MACE-MPA-0 (machine-learned potential) run on Sn2ScTaO6 (space group Amm2) finished: volume = 14.5 Å³/atom
DFT (PBEsol) run on hafnium molybdenum nitride (Hf3MoN2) (space group No. 38) finished: volume = 14.2 Å³/atom
rigid-ion Morse (force field) run on calcium zinc oxide (CaZn3O4) (space group No. 156) finished: volume = 13.2 Å³/atom
SevenNet-l3i5 (machine-learned potential) run on lanthanum titanium aluminum oxide (La3TiAl2O9) (space group No. 123) finished: volume = 11.6 Å³/atom
DFT (PBEsol) run on Sn3CGe2 (space group No. 8) finished: volume = 23.8 Å³/atom
SevenNet-l3i5 (machine-learned potential) run on intermetallic YNbCoAu (space group No. 38), -0.75% axial strain in the [001] direction finished: volume = 19.1 Å³/atom
DFT (PBE) run on titanium selenide (TiSe) (space group No. 62) finished: volume = 17.7 Å³/atom [experiment: volume 17.56 Å³/atom (diffraction)]
PET-MAD-S 1.6 (machine-learned potential) run on Ge3As4 (space group No. 159) finished: volume = 25.0 Å³/atom